The point defect Ge_Ga (site 1 of 2) in gallium(II) selenide (space group No. 187) (2.78% Ge) was studied in PBE+D3(BJ), where its lattice parameter a equals 3.783 Å, its unit-cell edge length c equals 15.82 Å, its doped-site bond distance d_avg, averaged over the 4 nearest neighbours equals 2.530 Å and its relative change in mean atomic volume equals 0.252 %.
Within PBE+D3(BJ), Cl substituting for S (site 3 of 3) in TiS3 (space group P21/m) (under +0.75% of biaxial strain in the (001) plane, 4.17% Cl) is found to have a lattice parameter a of 4.934 Å, a length of lattice vector b of 3.400 Å, a unit-cell edge length c of 8.616 Å, an average distance from the impurity site to its closest neighbour of 2.518 Å and a relative change in mean atomic volume of -0.199 %.
The (100) face of Ni-Al compound NiAl₅ (space group No. 65) (7.8 Å film) was studied in PBE, where its mean distance to the closest neighbouring atom equals 2.612 Å, its slab thickness between the outermost nuclei equals 6.196 Å and its separation of the closest pair of atoms equals 2.422 Å.
Within HSE06, the point defect Sb_Mo (next to 3 S and 3 Se) in Mo₂S₃Se (space group No. 31) (12.5% Sb) (remark: doubtful: the step to a band edge, which was taken from another method's bands, may not hold here) is found to have a calculated energy of the lowest unoccupied state relative to the highest occupied state of 0.000 eV.
Within PBE, nickel monoaluminide (space group No. 166) is found to have a near-Fermi-level density of states (DOS, window half-width ≈ 0.4 eV) of 0.431 states/eV per atom.
Within r2SCAN+rVV10, Sn substituting for Bi (3-fold site) in β-BiI (space group C2/m) (1 in 12) is found to have a calculated maximum bandgap in the neighbourhood of the Fermi energy of 0.321 eV and a calculated energy of the lowest unoccupied state relative to the highest occupied state of 0.000 eV. As measured, BiI (C2/m) has a band gap of 0.14 eV (ARPES on cleaved).
Within optB88-vdW, the neutral point defect V_N (site 1 of 2) in boron nitride (space group No. 187) (36-atom cell) is found to have a net spin magnetic moment per cell of 0.970 μB and a maximum atom-resolved spin moment of 0.171 μB.
Within LDA, the point defect B_Ge (site 3 of 4) in Ge₄SSe₃ (space group No. 6) (1 in 16) is found to have a net spin magnetic moment per cell of 0.905 μB and a maximum atom-resolved spin moment of 0.092 μB.
The (11-20) face of ScInN₂ (scandium indium nitride) (space group No. 156) (5.3 Å film) was studied in PBEsol, where its specific surface energy equals 1.59 J/m^2.
Within PBE, the (010) face of PdNiGe₂ (palladium nickel germanide) (space group No. 31) (11.2 Å film) is found to have a near-Fermi-level density of states (DOS, window half-width ≈ 0.2 eV) of 0.457 states/eV per atom.
Within revPBE, PtCoOSe (space group No. 160) (remark: doubtful) is found to have a near-Fermi-level density of states (DOS, window half-width ≈ 0.2 eV) of 0.454 states/eV per atom.
An atomically thin sheet of rhombohedral molybdenum(IV) sulfide (2 layers) was studied in HSE06@PBE, where its calculated band gap equals 1.74 eV.
Within r2SCAN, the (11-20) face of K₄HgP₂ (potassium mercury phosphide) (space group No. 166) (14.0 Å film) is found to have a calculated direct band gap of 0.859 eV.
Within PBEsol, Li₂BaSrF₆ (lithium barium strontium fluoride) (space group No. 123) is found to have a c13 of 46.20 GPa, a c33 of 147.9 GPa and a c44 of 48.00 GPa.
the Y-Ag-Mg compound YAgMg (space group No. 189) was studied in PBEsol, where its formation enthalpy equals -0.13 eV per atom.
The point defect Sn_P in MoPO₅ (space group No. 85) (1 in 4) was studied in PBEsol, where its net spin magnetic moment per cell equals 2.999 μB and its maximum atom-resolved spin moment equals 0.591 μB.
Within LDA, Tl2WCl6 (space group Fm-3m) (remark: doubtful) is found to have a near-Fermi-level density of states (DOS, window half-width ≈ 0.4 eV) of 0.648 states/eV per atom.
Hg₂P₃Cl (space group No. 15) was studied in PET-OMat-S+D3(BJ) (machine-learned potential), where its volume equals 21.8 Å3/atom.
Within PBEsol, C substituting for N (site 4 of 6) in InGaAl4N6 (space group P3m1) (1 in 18) (remark: doubtful) is found to have a net spin magnetic moment per cell of 0.119 μB and a maximum atom-resolved spin moment of 0.032 μB.
Within SevenNet-0 (machine-learned potential), ScAgSn (space group P-62m) is found to have a formation enthalpy of -0.49 eV per atom.
The neutral point defect V_C in 2H-germanium carbide (48-atom cell, Ge-rich) was studied in r2SCAN+D3(BJ)-ATM (remark: doubtful: it includes the strain energy of another functional's geometry), where its energy of formation equals 4.03 eV.
The (010) face of HfTi₃N₂ (hafnium titanium nitride) (space group No. 38) (13.9 Å film) was studied in PBE, where its workfunction equals 3.33 eV.
The point defect Ge_Ga (site 2 of 5) in Ga₅Al₃N₈ (gallium aluminum nitride) (space group No. 156) (1 in 15) was studied in PBE, where its lattice parameter a equals 3.190 Å, its unit-cell edge length c equals 20.76 Å, its doped-site bond distance d_avg, averaged over the 4 nearest neighbours equals 1.923 Å and its relative change in mean atomic volume equals 0.822 %.
Within PBEsol, the (110) surface of YAlSi (space group Cmcm) (3.7 Å film) is found to have a mean distance to the closest neighbouring atom of 2.655 Å, a slab thickness between the outermost nuclei of 2.541 Å and a separation of the closest pair of atoms of 2.575 Å.